Simulation summary

GGA-PBEsol run on NiCoSi₄ (P4/mmm, #123) finished: near-Fermi-level density of states (DOS, window half-width ≈ 0.4 eV) = 0.212 states/eV per atom, G_VRH = 82.95 GPa, polycrystalline Young's modulus (Hill) = 216.3 GPa, largest normal-mode wavenumber at the simulation cell's Brillouin-zone center = 433.6 cm⁻¹, excess enthalpy over a mechanical mixture of Fm3̄m CoSi₂ and Fm3̄m NiSi₂ = -40.29 meV/atom, ν (Hill average) = 0.304
GGA-PBEsol run on fcc Ca (Fm3̄m, #225) finished: near-Fermi-level density of states (DOS, window half-width ≈ 0.4 eV) = 1.172 states/eV per atom, G_VRH = 7.93 GPa, polycrystalline Young's modulus (Hill) = 20.73 GPa, second-order elastic constant C11 = 22.67 GPa, second-order elastic constant C12 = 15.64 GPa, second-order elastic constant C44 = 13.54 GPa; vs experiment: shear modulus 7.85 GPa (348 K), Young's modulus 20.7 GPa (FCC, 298 K), C11 27.8 GPa (inelastic neutron scattering), C12 16 GPa (single crystal), C44 14 GPa (single crystal)